DFT results

When rhombohedral CdTe (No. 160) is calculated with r2SCAN meta-GGA, the volume is 35 Å^3/atom. As measured, CdTe (F-43m) has a volume of 34.01 Å³/atom (diffraction).
When cubic ordered Mg0.25Zn0.75Te (No. 215) is calculated with PET-OMat-S+D3(BJ) (machine-learned potential), the volume is 29 Å^3/atom.
We ran r2SCAN meta-GGA on ZrPtGa (P63/mmc) and found that its volume is 17 Å^3/atom.
We ran HISS on chalcopyrite ZnGeSb2 (I-42d) and found that its volume is 28 Å^3/atom.
We ran r²SCAN+rVV10 on monoclinic ordered SnSe0.25Te1.75 (No. 8) and found that its volume is 32 Å^3/atom.
When tetragonal As2Ga4NP (No. 121) is calculated with r2SCAN meta-GGA, the volume is 19 Å^3/atom.
We ran rSCAN on trigonal C6Ta5Zr (No. 164) and found that its volume is 11 Å^3/atom.
We ran rVV10 on PtSnO (P3m1) and found that its volume is 17 Å^3/atom.
When Sc2Ti4O11 (C2/m) is calculated with HSE06 hybrid DFT, the volume is 12 Å^3/atom.
We ran r2SCAN meta-GGA on hexagonal Ir3Ta (No. 194) and found that its volume is 15 Å^3/atom. As measured, Ir3Ta (Pm-3m) has a volume of 14.70 Å³/atom (diffraction).
We ran HSE06 hybrid DFT on orthorhombic Co2Pb3Sn (No. 42) and found that its volume is 20 Å^3/atom.
When hexagonal InLa2N (No. 194) is calculated with DFT (PBEsol), the volume is 25 Å^3/atom.